DFT results

At the MACE-MPA-0+D3(BJ) (machine-learned potential) level, LiCH3O3 in Pna21 (-1% biaxial strain in the (001) plane) shows a V/N of 9.8 Å3/atom.
According to DFT (PBEsol), ordered SrZr0.5Hf0.5O3 in P4/mmm, no. 123 has a V/N of 13.9 Å3/atom.
According to DFT (PBE), OPb3Si in Pm-3m, no. 221 (remark: without LO-TO splitting) has a highest Γ-point phonon frequency of 105 1/cm.
According to DFT (PBEsol), HfNTa in P31m, no. 157 (cell parameters taken from TaNbN) has a density of states within about 0.2 eV of the Fermi energy of 0.394 states/eV per atom.
At the PET-MAD-S 1.6 (machine-learned potential) level, MgSnBi2 in R3m shows a c44 of 8.29 GPa, a Voigt-Reuss-Hill Poisson ratio ν_VRH of 0.345, a longitudinal sound velocity vl (polycrystalline) of 2.617 km/s, a transverse sound velocity vt of the polycrystalline aggregate of 1.274 km/s and a Debye characteristic temperature from elastic data of 127.4 K.
According to DFT (PBE), OSTa in Cmmm, no. 65 (under 6 GPa) has a distance from Ta to its farthest first-shell neighbor of 2.076 Å and a ΔV/V of -3.217 %.
According to PET-OMAD-S+D3(BJ) (machine-learned potential), BiI3 in P-3, no. 147 has a V/N of 40.5 Å3/atom. In experiments on BiI3 (P-3), the volume is 41.94 Å³/atom (diffraction).
At the DFT (PBE) level, ZrSi2N4 in Pm (+2% uniaxial strain along [100]) shows a calculated bandgap of 2.11 eV.
According to DFT (PBE), a two-dimensional crystal of NbSSe (in-plane strain: +0.75%, biaxial) has a nearest-neighbor distance averaged over all atoms of 2.529 Å, a thickness between the outermost atoms of 3.215 Å, a shortest Se–neighbor distance in the first coordination shell of 2.627 Å and a distance from Se to its farthest first-shell neighbor of 2.627 Å.
According to DFT (PBEsol), Al2COV4 in P-3m1, no. 164 has a D_calc of 5.184 g/cm3, a nearest-neighbor distance averaged over all atoms of 2.188 Å, a length of lattice vector a of 2.800 Å, a lattice parameter c of 13.48 Å and a V-site bond length averaged over the 3 nearest neighbours of 2.027 Å.
At the DFT (PBEsol) level, SiTi in Cmmm, no. 65 (remark: without LO-TO splitting) shows a highest Γ-point phonon frequency of 365 1/cm.
According to DFT (PBEsol), MnCdTe2 in R3m (at 2 GPa) (remark: not the ground state) has a net spin moment of 1.25 μ_B/atom.
According to DFT (PBEsol), a two-dimensional crystal of ordered W0.5Mo0.5Se1.5Te0.5 (uniaxial strain εxx = -1.5%, x ∥ shortest lattice vector) has a length of lattice vector a of 3.271 Å, a b lattice parameter of 5.761 Å, a nearest-neighbor distance averaged over all atoms of 2.545 Å, a thickness between the outermost atoms of 3.560 Å, a shortest Mo–neighbor distance in the first coordination shell of 2.513 Å and a distance from Mo to its farthest first-shell neighbor of 2.684 Å.
According to PET-OMat-S (machine-learned potential), IMnPZn in P3m1, no. 156 (remark: not the ground state; without LO-TO splitting) has a highest Γ-point phonon frequency of 245 1/cm.
At the DFT (PBEsol) level, Mn3Pd in Pm-3m, no. 221 (remark: not the ground state) shows a density of states within about 0.2 eV of the Fermi energy of 1.246 states/eV per atom, a Fermi velocity averaged over the Fermi surface of 3.196 10⁵ m/s, a degree of spin polarisation around EF of 17.60 %, a VRH shear modulus G of 167.4 GPa, an E_VRH of 416.7 GPa and a c11 of 419.7 GPa.
At the HSE06@PBE level, ordered GeS0.5Se1.5 in C2, no. 5 (+1.6% uniaxial deformation along [001]) shows a calculated direct band gap of 2.727 eV.
According to DFT (PBE), Al2ScTa in Pmn2_1, no. 31 (+2% biaxial strain in (001), no Poisson relaxation) has a density of states within about 0.2 eV of the Fermi energy of 0.637 states/eV per atom.
At the DFT (PBE) level, L11 PtPd in R-3m (-2% biaxial strain in the (0001) plane) shows a V/N of 15.2 Å3/atom.
At the HSE06 hybrid DFT level, SnBiSbSe4 in R3m shows a calculated direct band gap of 0.407 eV.
At the DFT (PBEsol) level, Hg2Cd2O3Se in P4/mmm shows a density of states within about 0.2 eV of the Fermi energy of 0.176 states/eV per atom.
According to DFT (PBE), a two-dimensional crystal of GeSe (-0.8% in-plane uniaxial strain perpendicular to the shortest lattice vector) (remark: doubtful) has an E_vac − E_VBM of 6.06 eV.
At the DFT (PBEsol) level, γ-BrCu shows a V/N of 21.7 Å3/atom. In experiments on BrCu (F-43m), the volume is 23.09 Å³/atom (diffraction).
At the DFT (PBE) level, AgInO in P4/mmm, no. 123 shows a density of states within about 0.2 eV of the Fermi energy of 0.218 states/eV per atom, a Fermi velocity averaged over the Fermi surface of 5.701 10⁵ m/s, a c11 of 78.50 GPa, a c12 of 62.54 GPa, a c13 of 42.91 GPa and a c33 of 185.2 GPa.
At the GFN1-xTB (tight binding) level, 1T-Se2Ti (under 2 GPa) (remark: doubtful: it relaxed to a cell whose proportions differ from the given one's by over 8%) shows a V/N of 18.8 Å3/atom. Measurements on Se2Ti (P-3m1) at ambient pressure find a volume of 21.80 Å³/atom (diffraction).
According to DFT (PBEsol), ordered Ga1.5Al0.5O3 in R3, no. 146 has a length of lattice vector a of 4.948 Å, a lattice parameter c of 13.34 Å, a D_calc of 5.849 g/cm3, a nearest-neighbor distance averaged over all atoms of 1.908 Å, a shortest O–neighbor distance in the first coordination shell of 1.882 Å and a distance from O to its farthest first-shell neighbor of 2.100 Å.
At the DFT (PBEsol) level, WSiC2 in P-4m2 shows a c13 of 177.2 GPa, a c33 of 359.4 GPa, a c44 of 65.94 GPa, an unscreened plasma energy averaged over polarisation directions of 5.727 eV, a Drude plasma frequency for light polarized in the basal plane of 5.940 eV and a Drude plasma frequency for light polarized along c of 5.276 eV.
At the DFT (PBE) level, Cr4MgO8 in F-43m, no. 216 shows a calculated bandgap of 0.00 eV.
At the PET-MAD-S 1.6 (machine-learned potential) level, SeSiZr in P4/nmm, no. 129 shows a VRH shear modulus G of 68.25 GPa, an E_VRH of 164.3 GPa, a c11 of 202.1 GPa, a c12 of 64.23 GPa, a c13 of 64.64 GPa and a c33 of 96.36 GPa.
According to DFT (PBE), CN2Ta3 in Amm2, no. 38 has a density of states within about 0.2 eV of the Fermi energy of 0.222 states/eV per atom.
At the PET-OMat-S (machine-learned potential) level, Cs4S4Sn in P-43m, no. 215 (under biaxial strain of +1.2% in the (001) plane) shows a V/N of 40.9 Å3/atom.
At the r2SCANh level, ordered CuIn0.5Al0.5O2 in P-3m1, no. 164 shows a calculated direct band gap of 2.671 eV.
According to DFT (PBEsol), F12Sr2TaY in C222, no. 21 has a formation energy per atom of -3.75 eV atom⁻¹.